Simulation summary

GaLuO3 (P63/mmc), +0.5% (0001) biaxial strain | GGA-PBEsol | cell volume per atom: 11.7 Å³/atom
fluorite cadmium fluoride, -2.4% (001) biaxial strain | MACE-MPA-0 (machine-learned potential) | cell volume per atom: 13.4 Å³/atom; vs measured: unstrained CdF2 (Fm-3m): volume 13.03 Å³/atom (diffraction)
hcp Ru (P63/mmc), at 5 GPa | EAM (force field) | cell volume per atom: 13.5 Å³/atom; vs measured: Ru (P63/mmc) at ambient pressure: volume 13.57 Å³/atom (diffraction)
calomel (mercurous chloride) | optB88-vdW | cell volume per atom: 28.1 Å³/atom; vs measured: volume 27.35 Å³/atom (diffraction)
hexagonal NiSe (P63/mmc), at 5 GPa | LDA | cell volume per atom: 13.9 Å³/atom; vs measured: NiSe (P63/mmc) at ambient pressure: volume 15.55 Å³/atom (diffraction)
Zr2GeSiO8 (I-4), -2.4% uniaxial strain along [110] | PW91 | cell volume per atom: 10.4 Å³/atom
PtNiPd2Ge4 (Pm), -0.8% (001) biaxial strain | LDA | cell volume per atom: 15.0 Å³/atom
NiPdRh4S8 (F-43m) | GGA-PBE | cell volume per atom: 17.0 Å³/atom
BaSrTi2O6 (Fm-3m), -1.5% biaxial strain in the (111) plane | MACE-MPA-0 (machine-learned potential) | cell volume per atom: 12.4 Å³/atom
tin monoxide (Cmce), initial structure: Cmce, variant 1 | LDA | cell volume per atom: 16.5 Å³/atom; vs measured: SnO (P4/nmm): volume 17.48 Å³/atom (diffraction)
BiCuSeO (P4/nmm), +0.8% uniaxial strain along [100] | GGA-PBE | cell volume per atom: 17.7 Å³/atom
ordered In0.5Al0.5N (R3m) | LDA | cell volume per atom: 12.6 Å³/atom
willemite-II silicon nitride (I-43d) | LDA | cell volume per atom: 9.4 Å³/atom; vs measured: Si3N4 (P63/m): volume 10.39 Å³/atom (200 K, diffraction)
Zn3SO2 (Cmc21), +1% (001) biaxial strain | PET-OMat-S (machine-learned potential) | cell volume per atom: 14.8 Å³/atom
Sc2GaN3 (P-3m1) | r²SCAN | cell volume per atom: 10.8 Å³/atom
ordered Ba0.5Sr0.5Hf0.5Zr0.5O3 (F-43m) | GGA-PBE | cell volume per atom: 14.7 Å³/atom
silver indium sulfide (I4/mcm) | r²SCAN | cell volume per atom: 21.1 Å³/atom; vs measured: AgInS2 (R-3m): volume 19.76 Å³/atom (diffraction)
VAlAs2I2 (Amm2), uniaxially strained by -1.5% along [100] | PBE+D3(BJ) | cell volume per atom: 24.7 Å³/atom
ZrW3Si4 (Pmm2) | GGA-PBEsol | cell volume per atom: 15.3 Å³/atom
NbC (P-6m2) | GGA-PBE | cell volume per atom: 11.6 Å³/atom; vs measured: NbC (Fm-3m): volume 11.16 Å³/atom (diffraction)
WTiSi (P3m1) | GGA-PBEsol | cell volume per atom: 15.6 Å³/atom
ordered BaZr0.5Ti0.5O3 (Fm-3m), -0.8% (110) biaxial strain | GGA-PBEsol | cell volume per atom: 13.4 Å³/atom
perovskite rubidium manganese fluoride (Pm-3m), -1% (001) biaxial strain | CHGNet 0.3.0 (machine-learned potential) | cell volume per atom: 15.7 Å³/atom
ZnAl2O4 spinel (Fd-3m), +2.4% biaxial strain in the (001) plane | rigid-ion Morse (force field) | cell volume per atom: 9.5 Å³/atom; vs measured: unstrained ZnAl2O4 (Fd-3m): volume 9.46 Å³/atom (diffraction)
α2-trititanium aluminide | GGA-PBEsol | cell volume per atom: 16.1 Å³/atom; vs measured: volume 16.72 Å³/atom (300 K, diffraction)
ordered Ta0.5Nb1.5CN (I4/mmm), -0.5% (001) biaxial strain | GGA-PBEsol | cell volume per atom: 10.7 Å³/atom
Al2LuBiO6 (I-42m), at p = 4 GPa | GGA-PBEsol | cell volume per atom: 10.1 Å³/atom
ordered Y3Al0.5Ga0.5C (Fm-3m) | r2SCAN+rVV10 | cell volume per atom: 23.0 Å³/atom
ordered Sn0.25Ge0.5625Si0.1875 (Cm), -1% (100) biaxial strain | GGA-PBE | cell volume per atom: 25.6 Å³/atom
NbTaSe5 (I4mm) | GGA-PBEsol | cell volume per atom: 38.9 Å³/atom
W5Ge4Si6 (Cm) | GGA-PBEsol | cell volume per atom: 14.0 Å³/atom
Ti2LaKO6 (I-42m) | SevenNet-0 (machine-learned potential) | cell volume per atom: 12.2 Å³/atom